* trigonal CV2 (space group P-3m1): PBE density of states within about 0.2 eV of the Fermi level 0.542 states/eV per atom, mean Fermi velocity 2.100 10⁵ m/s
* omega-phase Ti: PBEsol resistivity times mean free path, ρλ (in the basal plane) 13.50 10⁻¹⁶ Ω m², resistivity times mean free path, ρλ (along c) 14.82 10⁻¹⁶ Ω m², energy relative to the hcp structure -14.45 meV/atom
* orthorhombic tungsten rhenium sulfide W3ReS8 (space group Pmm2): PBE+D3(BJ) formation energy -0.8 eV/atom
* hexagonal sodium selenide Na2Se (space group P63/mmc), lattice parameters set to Na2S values: r²SCAN shear modulus (Hill average) 19.19 GPa, Young's modulus (Hill average) 50.38 GPa, elastic constant C11 87.95 GPa, elastic constant C12 59.82 GPa, elastic constant C13 23.63 GPa
* alpha-Sn (space group Fd-3m), uniaxial [111] strain of +3%: GFN1-xTB (tight binding) energy relative to the unstrained cell 7.092 meV/atom, uniaxial stress, positive in tension 2.202 GPa
* NbSiC2 (space group R3m): PET-OMat-S (machine-learned potential) volume 12 Å³/atom
* tetragonal La2CoO4 (space group I4/mmm), -1% (110) biaxial strain: MACE-MPA-0 (machine-learned potential) volume 14 Å³/atom [lab value: unstrained La2CoO4 (Cmce): volume = 13.50 Å³/atom (diffraction)]
* tetragonal Sc6CdB2Sb (space group P4/mmm), lattice parameters set to Sc6InB2Sb values: PBEsol mean distance to the nearest neighbour 2.484 Å, mean distance from the Cd site to its 12 nearest neighbours 3.248 Å
* orthorhombic Ti2Nb2CN3 (space group Pmmm): PBEsol lattice constant a 3.054 Å, lattice constant b 4.311 Å, lattice constant c 6.134 Å, density 6.901 g/cm³, mean distance to the nearest neighbour 2.147 Å, shortest distance from Nb to its first shell of neighbours 2.134 Å
* tetragonal ordered Zr0.25Ti0.75Se2 (space group P-4m2), +1% (100) biaxial strain: MACE-MPA-0 (machine-learned potential) volume 25 Å³/atom
* hcp Tc (space group P63/mmc): r²SCAN volume 14 Å³/atom [lab value: volume = 14.30 Å³/atom (diffraction)]
* cubic MnZn4 intermetallic (space group Im-3m): SevenNet-0 (machine-learned potential) (remark: not the ground state) elastic Debye temperature 289.0 K
* Sc2SeTe2, sheet: PBEsol (remark: without LO-TO splitting) highest zone-center phonon 256 cm-1
* tetragonal strontium gallium niobium oxide Sr3GaNbO7 (space group I4mm), +2% (001) biaxial strain: MACE-MPA-0 (machine-learned potential) energy relative to the unstrained cell 6.069 meV/atom, mean in-plane stress, positive in tension 3.413 GPa
* Na5MnO5 (space group C2/c), no spin: PBEsol lattice constant a 6.088 Å, lattice constant b 10.04 Å, lattice constant c 9.692 Å, density 2.937 g/cm³, mean distance to the nearest neighbour 1.995 Å
* stannite Cu2ZnGeTe4: vdW-DF2 computed band gap 0.0 eV
* SrAl2ZrO6 (space group P4/mmm): PBEsol lattice constant a 3.685 Å, lattice constant c 7.396 Å, density 5.437 g/cm³, mean distance to the nearest neighbour 1.982 Å
* trigonal PbVNAs (space group P3m1): r2SCAN+rVV10 density of states within about 0.2 eV of the Fermi level 0.409 states/eV per atom, mean Fermi velocity 6.629 10⁵ m/s, spin polarisation near the Fermi level 24.54 %, largest spin moment on one atom 1.377 μB
* orthorhombic lanthanum yttrium scandium oxide La2YScO6 (space group Amm2): r²SCAN (remark: doubtful: it includes the strain energy of another functional's geometry) formation energy -3.8 eV/atom
* ilmenite-type MgSnO3, external pressure of 2.5 GPa: MACE-MPA-0 (machine-learned potential) volume 12 Å³/atom
* RbKHg2F6 (space group P4/mmm): PBEsol formation energy -2.0 eV/atom
* ScInGa2O6 (space group R3), +1.6% biaxial strain in the (0001) plane: PBE volume 12 Å³/atom
* tetragonal K3BrI2 (space group P4/mmm): PBEsol formation energy -1.6 eV/atom
* GeS, sheet, lattice parameters set to GeSe values: WC computed band gap 1.7 eV
* orthorhombic tantalum vanadium oxide TaVO4 (space group Cmmm): PBEsol volume 11 Å³/atom
* monoclinic ordered Hf0.5Ti0.5NbN2 (space group P2/m): MACE-MPA-0 (machine-learned potential) lowest optical phonon at the zone centre (negative if imaginary) -74.95 cm⁻¹
* rhombohedral PbCdSSe (space group R3m): vdW-DF-C09 lowest optical phonon at the zone centre (negative if imaginary) 71.62 cm⁻¹
* ordered Mo0.25W0.75Te2, sheet: LAK computed band gap 1.1 eV
* trigonal WSiGe (space group P3212): PBEsol bulk modulus 211 GPa
* trigonal lead strontium niobium oxide Pb3SrNb2O9 (space group P-3m1): BLYP (remark: doubtful: it includes the strain energy of another functional's geometry) formation energy -2.2 eV/atom
* rhombohedral TaCo3 intermetallic (space group R-3m), external pressure of 5 GPa: r²SCAN density of states within about 0.4 eV of the Fermi level 0.845 states/eV per atom
* orthorhombic tantalum niobium carbide Ta6NbC7 (space group Immm), -0.5% (001) biaxial strain: MACE-MPA-0 (machine-learned potential) volume 11 Å³/atom